We ran MACE-MPA-0 (machine-learned potential) on ScBSb2 [Pmma] (remark: doubtful: it includes the strain energy of another functional's geometry) and found that its formation energy from the elements is 0.19 eV/atom.

We ran SCAN on GeO2 [I41/amd] and found that its formation energy from the elements is -1.79 eV/atom. Measurements on GeO2 (P3121) find a formation enthalpy of -1.9 eV/atom (298 K, thermochemical tables).

We ran PBEsol+D3 on ordered AlSe0.75S0.25 [R3m] and found that its formation energy from the elements is -0.75 eV/atom.

When Y4O3S3 [P2/m] is calculated with SevenNet-l3i5 (machine-learned potential), the formation energy from the elements is -2.59 eV/atom.

We ran DFT-PBEsol on Li3Ag [Fm-3m] and found that its formation energy from the elements is -0.13 eV/atom.

We ran DFT-PBE on BaFe2TiO6 [R3] (remark: doubtful: it includes the strain energy of another functional's geometry) and found that its formation energy from the elements is -2.06 eV/atom.

We ran WC on CoNiGe4 [R-3m] (remark: doubtful: it includes the strain energy of another functional's geometry) and found that its formation energy from the elements is -0.23 eV/atom.

We ran DFT (LDA) on Sn2WMoS8 [Pmm2] (remark: doubtful: it includes the strain energy of another functional's geometry) and found that its formation energy from the elements is -0.43 eV/atom.